According to DFT-PBEsol, Co2Sb2TeS (space group P21) has a V/N of 19 Å³ per atom.
According to SevenNet-0 (machine-learned potential), ScAlO3 perovskite (space group Pnma) has a V/N of 10 Å³ per atom. When ScAlO3 (Pnma) is measured, the volume is 9.30 Å³/atom (293 K, diffraction).
At the DFT-r2SCAN level, In3Al2P5 (space group No. 119) shows a V/N of 24 Å³ per atom.
At the MACE-MPA-0 (machine-learned potential) level, Mn2CoNi12 (space group No. 12) shows a V/N of 11 Å³ per atom.
At the DFT-r2SCAN level, BeZnS2 (space group No. 8) shows a V/N of 17 Å³ per atom.
At the rev-vdW-DF2 level, PdGeS4 (space group No. 10) shows a V/N of 19 Å³ per atom.
At the DFT-r2SCAN level, BaMgS2 (space group No. 62) shows a V/N of 26 Å³ per atom.
According to SevenNet-l3i5 (machine-learned potential), BaScIrO6 (space group P312) has a V/N of 16 Å³ per atom.
According to DFT-PBEsol, Ba3Ca3AsP5 (space group No. 146) has a V/N of 28 Å³ per atom.
According to HSE03, Al4Co4Ni4Cu3Ag (space group No. 71) (remark: doubtful) has a V/N of 12 Å³ per atom.
According to BEEF-vdW, HfZr5GaSb2 (space group No. 38) has a V/N of 22 Å³ per atom.
According to DFT-PBEsol, BaNi3Ga2 (space group No. 2) has a V/N of 18 Å³ per atom.
At the PET-OMAD-S (machine-learned potential) level, BaPt2AsSb (space group P21/m) shows a V/N of 22 Å³ per atom.
At the DFT-HSE06 level, SrLaAgSe3 (space group No. 11) shows a V/N of 28 Å³ per atom.
At the MS-B86bl level, Ag4Au4Sn (space group No. 44) shows a V/N of 18 Å³ per atom.
According to DFT-PBEsol, Ir2ZnGa (space group No. 65) has a V/N of 14 Å³ per atom.